Simulation summary

| compound | space group | case | functional | remark | result | measured |
|---|---|---|---|---|---|---|
| CrAsSiO | P4/nmm | - | DFT (r2SCAN) | - | computed band gap 0.0 eV | - |
| ZnHf$_4$P | I422 | - | DFT-PBEsol | - | density of states N(E) averaged over approximately E$_F$ ± 0.2 eV 0.808 states/eV per atom; VRH shear modulus G 76.64 GPa; modulus of elasticity (Hill average) 194.5 GPa; elastic constant C$_{11}$ 213.7 GPa; elastic constant C$_{12}$ 110.0 GPa; elastic constant C$_{13}$ 95.63 GPa | - |
| CoCsO$_2$ | P4/nmm | - | DFT-PBEsol | not the ground state; doubtful: it relaxed to a cell whose proportions differ from the given one's by over 8%; without LO-TO splitting | highest Γ-point phonon frequency 718 1/cm | - |
| rhombohedral NiF3 | R-3c | - | WC | - | maximum spin magnetic moment on a single atom 0.824 μ_B | - |
| Rh$_2$LaB$_2$P | I4/mmm | - | DFT-PBEsol | - | V/N 15 Å³/atom | - |
| CsCa4As3 | P4/mmm | - | DFT (LDA) | doubtful: it includes the strain energy of another functional's geometry | heat of formation -0.9 eV per atom | - |
| gamma''-Ni$_3$Nb | - | - | DFT (LDA) | - | density of states N(E) averaged over approximately E$_F$ ± 0.2 eV 0.408 states/eV per atom; mean Fermi speed 4.138 10⁵ m/s | - |
| Rh3Si | P4/mmm | - | r2SCAN+SOC | - | computed band gap 0.0 eV | - |
| zinc-blende CdS | F-43m | -2% uniaxial strain along [001] | PET-OMAD-S (machine-learned potential) | - | lattice thermal conductivity at 300 K, averaged over x, y and z 16.46 W/(m K); κ$_L$ perpendicular to c at 300 K 16.70 W/(m K); c-axis κ$_{lat}$ at 300 K 15.99 W/(m K); isotropic average of the lattice thermal conductivity tensor at 300 K in the absence of isotopic disorder 17.39 W/(m K) | unstrained CdS (P63mc): thermal conductivity = 20 W/(m K) (along c, 300 K); unstrained CdS (greenockite, P63mc): thermal conductivity = 14 W/(m K) (in the basal plane); unstrained CdS (hexagonal, P63mc): thermal conductivity = 15.9 W/(m K) (single crystal, 298 K) |
| Zr$_2$Ta$_3$Sc | P$\bar{6}$2m | - | SevenNet-l3i5 (machine-learned potential) | - | frequency of the lowest Γ-point optical mode (negative values denote imaginary frequencies) 60.18 1/cm | - |
| InGa2P3 | P3m1 | - | DFT (LDA) | - | V/N 22 Å³/atom | - |
| AlGa$_3$As$_2$Sb$_2$ | R3m | +1% uniaxial strain along [1-100] | GAM | without LO-TO splitting | highest Γ-point phonon frequency 327 1/cm | - |
| Al$_5$Hf | Cmmm | - | vdW-DF-cx | - | V/N 17 Å³/atom | - |
| Cu$_2$MgGeTe$_2$Se$_2$ | Fmm2 | - | hybrid DFT (HSE06) | - | computed band gap 0.9 eV | - |
| wurtzite AlN | P63mc | -3.6% biaxial strain in the (10-10) plane | DFT-PBEsol | - | computed band gap 4.3 eV | unstrained AlN (2H, P63mc): band gap = 6.2 eV (direct) |
| Zn$_3$Mg$_2$Te$_5$ | I$\bar{4}$m2 | -0.75% uniaxial strain along [110] | DFT (LDA) | - | computed band gap 1.6 eV | - |
| Pd$_3$VTi$_2$Ge$_3$ | Amm2 | - | PET-OMAD-S (machine-learned potential) | not the ground state | frequency of the lowest Γ-point optical mode (negative values denote imaginary frequencies) 90.93 1/cm | - |
| CdNa$_2$Cl$_4$ | Cmmm | on the lattice of Na2CdBr4 | hybrid DFT (HSE06) | - | computed smallest direct gap 5.169 eV | - |
| AlGa$_4$P$_3$Sb$_2$ | R3m | - | DFT (r2SCAN) | - | crystal density 4.524 g/cm3; average distance from each atom to its closest neighbor 2.431 angstrom; cell parameter a 4.055 angstrom; c-axis length 49.67 angstrom; average nearest-neighbor distance at the 4-coordinate P site 2.426 angstrom | - |
| InZn$_3$AgSe$_5$ | P1 | on the lattice of AgZn3InS5 | DFT (r2SCAN) | - | frequency of the lowest Γ-point optical mode (negative values denote imaginary frequencies) 13.01 1/cm | - |
| Al$_4$P$_2$BiSb | P$\bar{4}$m2 | - | DFT-PBEsol | - | elastic constant C$_{33}$ 94.78 GPa; elastic constant C$_{44}$ 41.15 GPa; ν$_H$ 0.278; polycrystalline longitudinal elastic wave velocity v$_l$ 5.115 km s⁻¹; aggregate shear-wave velocity V$_S$ 2.837 km s⁻¹; Debye temperature (elastic) 321.8 K | - |
| Be$_4$NaAs$_3$ | P4/mmm | - | GAM | - | V/N 17 Å³/atom | - |
| Cu$_3$Rh$_2$ | I4/mmm | - | r2SCAN+D3(BJ)-ATM | doubtful | total magnetic moment per atom 0.3 μB per atom | - |
| NiCoY$_2$B$_2$N$_2$ | P$\bar{4}$m2 | - | DFT (r2SCAN) | - | cell parameter a 3.470 angstrom; c-axis length 7.470 angstrom; crystal density 6.371 g/cm3; average distance from each atom to its closest neighbor 1.854 angstrom | - |
| 2H-silicon | - | -2% biaxial strain in the (11-20) plane | CAM-B3LYP | - | computed band gap 3.3 eV | unstrained Si (4-layer polytype, P63/mmc): band gap = 1.2 eV (optical transmission) |
| HfSc$_2$S$_4$ | Cmmm | - | PBEsol+SOC | - | computed band gap 0.0 eV | - |
| Ni4AgAl5 | P4/mmm | - | DFT-PBEsol | - | frequency of the lowest Γ-point optical mode (negative values denote imaginary frequencies) 68.02 1/cm; ab-plane electron-phonon resistivity at 300 K 6.595 μΩ cm; phonon-limited electrical resistivity ρ$_c$ at 300 K 9.054 μΩ cm; EPC constant λ 0.283; electron mean free path at 300 K 16.69 nm | - |
| Al2GeSe | I-42d | +3% biaxial strain in the (001) plane | SevenNet-0 (machine-learned potential) | - | V/N 24 Å³/atom | - |
| Ga$_3$ZnY$_4$ | P4/mmm | - | PET-OMat-S (machine-learned potential) | without LO-TO splitting | highest Γ-point phonon frequency 206 1/cm | - |
| GaB$_3$N$_4$ | Pm | - | DFT-PBEsol | - | frequency of the lowest Γ-point optical mode (negative values denote imaginary frequencies) 199.1 1/cm | - |
| MgYScAl | F-43m | - | DFT (r2SCAN) | - | cell parameter a 7.150 angstrom; crystal density 3.365 g/cm3; average distance from each atom to its closest neighbor 3.096 angstrom | - |
| PbInIr$_2$ | P4/mmm | on the lattice of Ir2InGa | DFT (r2SCAN) | - | computed band gap 0.0 eV | - |